First-principles data

NaPb3 (space group P4/mmm) by MACE-MPA-0 (machine-learned potential) (remark: doubtful) => bulk modulus 33 GPa
wurtzite InSb (space group P63mc), +2% biaxial strain in the (0001) plane, other dimensions held by r²SCAN (remark: without LO-TO splitting) => highest optical phonon frequency at Γ 166 cm⁻¹; vs experiment: unstrained InSb (zincblende, F-43m): highest zone-centre phonon 179.6 cm⁻¹ (300 K, polarized micro-Raman)
Ga2PCl (space group P-6m2) by rev-vdW-DF2 => theoretical E_gap 0.81 eV
MnZnO2 (space group Pmc21) by PET-OMat-S (machine-learned potential) => volume per atom 13.3 Å³/atom
Fe3CoNi2 (space group C2/m), +3% (001) biaxial strain by PBE => longest center-to-vertex distance in the Ni coordination polyhedron 2.596 Å, strain perpendicular to the (001) plane -3.670 %
Au3PS4 (space group Pmn21) by LAK => theoretical smallest direct gap 1.746 eV
GeSi2 (space group Imm2), +0.8% (001) biaxial strain by r²SCAN => theoretical E_gap 0.62 eV
HfZr2GeO8 (space group Cm) by SCAN (remark: doubtful) => average electron effective mass 1.01 m_e
Sr2InTaO6 (space group C2/m), +1% biaxial strain in the (100) plane by PBE => a-axis length 10.00 Å, b 5.862 Å, length of lattice vector c 5.890 Å, mass density 6.723 g cm⁻³, average nearest-neighbor distance ⟨d_NN⟩ 2.129 Å, smallest first-neighbour distance of strontium 2.534 Å
In2AlPAs2 (space group Imm2) by PBEsol => theoretical E_gap 0.56 eV
GaAlP2 (space group R3m), -1.2% (0001) biaxial strain by GFN1-xTB (tight binding) => volume per atom 21.5 Å³/atom
GaInO3 (space group R3c) by revTPSS => theoretical smallest direct gap 1.833 eV; vs experiment: GaInO3 (β-Ga2O3 type, C2/m): band gap 3.3 eV (approximate)